Calculated properties

Compound; Space group; Case; Functional; Remark; Result; measured
Co-Ni-Cu compound Co2Ni2Cu; R-3m; +3% biaxial strain in the (0001) plane, other dimensions held; PBEsol; -; "mean nearest-neighbour distance 2.463 Å; shortest Ni nearest-neighbour distance 2.447 Å; longest Ni bond length in the first coordination shell 2.526 Å"; -
PbSnP2; R3m; -; PBE+D3; -; hole effective mass (harmonic mean over directions) 0.414 mₑ; -
InBCO; -; sheet; PBEsol; doubtful; electron affinity χ 6.62 eV; -
Zr2TiSe6; P-3m1; -; optB88-vdW; doubtful: so small a gap may close between the k-points; computed bandgap 0.03 eV; -
magnesium tin oxide MgSn5O6; P4mm; -; HSE06@PBE; -; computed bandgap 0.95 eV; -
zirconium gallium bismuth telluride Zr2GaBiTe2; P-4m2; -; MACE-MPA-0 (machine-learned potential); -; B0 80 GPa; -
WC-type zirconium monotelluride; -; +0.75% biaxial strain in the (0001) plane; MACE-MPA-0 (machine-learned potential); -; V/N 23.7 A^3/atom; unstrained ZrTe (P-6m2): volume = 23.63 Å³/atom (diffraction)
α-nickel sulphide; -; +1% uniaxial strain along [1-100]; SevenNet-l3i5 (machine-learned potential); -; lowest q = 0 optical phonon frequency ν_opt (minus sign if imaginary) 89.24 cm⁻¹; -
Li2YBiS4; C2/m; -; vdW-DF; -; V/N 22.2 A^3/atom; -
HfZrTiN3; I4mm; +1.5% biaxial strain in the (100) plane; PBE; -; electronic density of states near the Fermi level (within about 0.2 eV) 0.350 states/eV per atom; -
CuAu-I Al0.5Ga0.5As; -; -; r2SCAN0; -; computed bandgap 2.71 eV; -
cubic potassium chlorostannate; Fm-3m; -; HSE06; -; computed bandgap 3.77 eV; -
scandium vanadium telluride ScVTe4; P-6m2; -; vdW-DF-cx; -; "electronic density of states near the Fermi level (within about 0.2 eV) 0.589 states/eV per atom; degree of spin polarisation around EF -2.53 %; max. atomic spin moment ms 0.910 μB"; -
Sn2Sb2O7; P2_1/c; -; PBEsol; -; me* 1.44 mₑ; -
CdMnSSe; Cm; -; WC; doubtful: it includes the strain energy of another functional's geometry; E_form -0.46 eV/atom; -
KHV2O6; R3; -; PW91; doubtful; hole effective mass (harmonic mean over directions) 4.281 mₑ; -
ordered W0.5Mo0.5Te2; -; ultrathin sheet, +1% biaxial strain in its plane; PBEsol; -; work function φ 4.53 eV; -
Ti4Al2CN; P-3m1; -3.6% biaxial strain in the (10-10) plane, other dimensions held; revPBE; -; electronic density of states near the Fermi level (within about 0.2 eV) 0.425 states/eV per atom; -
ordered Zr0.5Ti0.5S2; P-3m1; -; MACE-MPA-0+D3(BJ) (machine-learned potential); -; lowest q = 0 optical phonon frequency ν_opt (minus sign if imaginary) 26.84 cm⁻¹; -
Fe-Pt-Ni compound Fe6PtNi; P4/mmm; -; PBEsol; -; V/N 11.9 A^3/atom; -
ordered Si0.5Ge0.5; Cm; +0.8% biaxial strain in the (001) plane; PBE; -; "longest Si bond length in the first coordination shell 2.468 Å; lattice strain Δd/d0 of the (001) planes -0.289 %"; -
yttrium barium copper oxide YBa2Cu3O7; Pmmm; -; r2SCAN; -; electronic density of states near the Fermi level (within about 0.4 eV) 0.246 states/eV per atom; -
alpha-MoB2; P6/mmm; +0.75% shear strain between [0001] and [11-20]; SCAN; -; computed bandgap 0.00 eV; unstrained MoB2 (hexagonal, P6/mmm): band gap = 0 eV (metallic, no gap)
CsCl-type ScMg; -; -; PBE; -; "second-order elastic constant C44 54.35 GPa; Poisson's ratio from the Hill-averaged bulk and shear moduli 0.254"; -
ordered Hf0.5Zr0.5; P-6m2; -; LDA; -; "electronic density of states near the Fermi level (within about 0.2 eV) 0.925 states/eV per atom; mean carrier speed at the Fermi energy 3.143 10⁵ m/s"; -
RuCo2NiSi8; R3m; +2% biaxial strain in the (10-10) plane, other dimensions held; LAK; -; electronic density of states near the Fermi level (within about 0.4 eV) 0.313 states/eV per atom; -
gallium indium phosphide GaIn6P7; R3m; -0.8% biaxial strain in the (0001) plane; r2SCAN; -; computed minimum direct band gap 0.951 eV; -
niobium monoarsenide; I4_1md; -; PET-OMAD-S (machine-learned potential); -; V/N 17.2 A^3/atom; volume = 17.39 Å³/atom (diffraction)
cesium magnesium triiodide; P6_3/mmc; on the lattice of CsMnI3; PBE; -; me* 0.59 mₑ; -
GeTiCSn; Pmm2; +0.5% biaxial strain in the (001) plane; PBE; -; "longest C bond length in the first coordination shell 2.172 Å; lattice strain Δd/d0 of the (001) planes -0.459 %"; -
Fe-Sn compound Fe3Sn; Pm-3m; -; PW91; -; lowest q = 0 optical phonon frequency ν_opt (minus sign if imaginary) 117.8 cm⁻¹; -
ZrPdSn; F-43m; +1.5% biaxial strain in the (111) plane, other dimensions held; GW (G0W0@PBE); -; computed bandgap 0.59 eV; -